Computed values

| Crystal | Space group | Functional | Remark | ω_max(Γ) [cm-1] | measured |
|---|---|---|---|---|---|
| 1T-ZrS2 | - | r²SCAN+D3 | without LO-TO splitting | 329 | highest zone-centre phonon 332.7 cm⁻¹ (1T trigonal (phase I), powder, Raman scattering) |
| B2 CsBr | - | B3LYP | without LO-TO splitting | 51 | highest zone-centre phonon 76.39 cm⁻¹ (measured phonon dispersion) |
| scheelite-type SrMoO4 | I41/a, #88 | LAK | without LO-TO splitting | 892 | highest zone-centre phonon 887 cm⁻¹ (powder, Raman) |
| rocksalt RbBr | Fm-3m, #225 | B3LYP | without LO-TO splitting | 75 | RbBr (Fm-3m): highest zone-centre phonon 88 cm⁻¹ (film, far-infrared transmission) |
| LiF | - | HSEsol | without LO-TO splitting | 315 | highest zone-centre phonon 305.2 cm⁻¹ |
| ceria (CeO2) | Fm-3m | HSEsol | without LO-TO splitting | 462 | highest zone-centre phonon 465 cm⁻¹ (fluorite) |
| Ta4AlC3 MAX phase | - | revPBE | without LO-TO splitting | 696 | highest zone-centre phonon 685 cm⁻¹ (α, highest Raman-active mode, E1g, Raman spectroscopy) |
| cubic CrN | - | AM05 | without LO-TO splitting | 366 | CrN (Fm-3m): highest zone-centre phonon 403 cm⁻¹ (film, 300 K, far-infrared ellipsometry) |
| Cs2SnI6 | Fm-3m, #225 | revPBE+D3 | without LO-TO splitting | 155 | - |
| tetragonal Na3PS4 | P-421c, #114 | rVV10 | without LO-TO splitting | 524 | highest zone-centre phonon 570 cm⁻¹ (powder, 100 K, Raman) |
| delafossite LaCuO2 | R-3m | rVV10 | without LO-TO splitting | 624 | highest zone-centre phonon 652 cm⁻¹ (3-layer polytype, powder, Raman) |
| rocksalt YbS | Fm-3m, #225 | r²SCANh | without LO-TO splitting | 201 | zone-centre TO phonon 203 cm⁻¹ (77 K, IR) |
| tellurobismuthite (Bi2Te3) | - | HSEsol | without LO-TO splitting | 149 | highest zone-centre phonon 132.1 cm⁻¹ (Raman) |
| SrBi2Nb2O9 | Cmc21, #36 | SCAN | without LO-TO splitting | 885 | - |
| YbTe | Fm-3m | HSE06 hybrid DFT | without LO-TO splitting | 103 | zone-centre TO phonon 98 cm⁻¹ (IR) |
| V2AlC MAX phase | P63/mmc | r²SCAN-L | without LO-TO splitting | 688 | - |
| WOCl4 | I4, #79 | r²SCAN+rVV10 | without LO-TO splitting | 820 | - |
| magnetite (Fe3O4) | - | BLYP | without LO-TO splitting | 577 | highest zone-centre phonon 668 cm⁻¹ (magnetite, single crystal, A1g, highest of the Raman-active modes, polarized Raman) |
| RbCoF3 | Pm-3m, #221 | r²SCAN0 | without LO-TO splitting | 401 | highest zone-centre phonon 372.6 cm⁻¹ (infrared reflectivity fit) |
| Ta2AlC MAX phase | - | OFR2 | without LO-TO splitting | 663 | - |
| CsCl-type TlBr | - | vdW-DF3-opt2 | without LO-TO splitting | 44 | zone-centre TO phonon 43 cm⁻¹ (infrared reflectivity oscillator fit) |
| Co3O4 | Fd-3m, #227 | B3LYP | without LO-TO splitting | 715 | highest zone-centre phonon 688 cm⁻¹ (cubic spinel, powder, Raman spectroscopy) |
| CuFeS2 | I-42d, #122 | r²SCANh | without LO-TO splitting | 362 | - |
| K3SbS4 | Cmc21, #36 | rev-vdW-DF2 | without LO-TO splitting | 356 | highest zone-centre phonon 390 cm⁻¹ (powder, Raman) |
| NaCl-type SnTe | - | rVV10 | negative for an imaginary frequency, so the structure is unstable in this method; without LO-TO splitting | -53 | zone-centre TO phonon 3.2 meV, or 25.8 cm⁻¹ (rock salt, 4 K) |
| KLuW2O8 | C2/c | r2SCAN meta-GGA | without LO-TO splitting | 941 | - |
| CoSb3 skutterudite | - | vdW-DF-cx | without LO-TO splitting | 272 | highest zone-centre phonon 275 cm⁻¹ (skutterudite, infrared-active Fu mode, far-infrared reflection) |
| ε-FeSi | P213, #198 | vdW-DF3-opt2 | without LO-TO splitting | 470 | highest zone-centre phonon 454 cm⁻¹ (cubic B20, single crystal, 4 K, far-infrared reflectivity) |
| wulfenite (PbMoO4) | - | PBE+D3 | D3 may have made this false; without LO-TO splitting | 862 | highest zone-centre phonon 866 cm⁻¹ (powder, Raman) |
| rocksalt MgS | Fm-3m, #225 | LAK | without LO-TO splitting | 222 | highest zone-centre phonon 240 cm⁻¹ (infrared spectroscopy) |
| rutile ZnF2 | - | HSE06+D3 | without LO-TO splitting | 527 | highest zone-centre phonon 522 cm⁻¹ (rutile, B2g Raman) |
| K3YF6 | P21/c, #14 | revTPSS | without LO-TO splitting | 447 | - |